Computed values

compound	space group	case	lab value	functional	volume [Å³ per atom]
PtCuAsS2	Cmc21	-	volume = 17.45 Å³/atom (diffraction)	PBEsol	17.1
trigonal SnBi4S7 (tin bismuth sulfide)	P-3m1, No. 164	uniaxial strain ∥ [11-20]: -2.4%	-	rVV10	26.4
cubic Ca-Zn-La compound CaZn2La	Fm-3m, No. 225	-	-	HISS	26.3
monoclinic BAl2N3	Cc, No. 9	-	-	MS1	8.8